First-principles data

Crystal & Symmetry & Case & Method & Result & lab value \\
\hline
wurtzite cadmium(II) sulfide & - & - & DFT (PBEsol) & volume 24.7 Å³ per atom & volume 25.12 Å³/atom (diffraction) \\
Ge$_5$Si & P$\bar{3}$m1 & (0001) in-plane biaxial strain of -2% & GFN1-xTB (tight binding) & energy relative to the unstrained cell 8.956 meV/atom; mean in-plane stress, positive in tension -3.078 GPa & - \\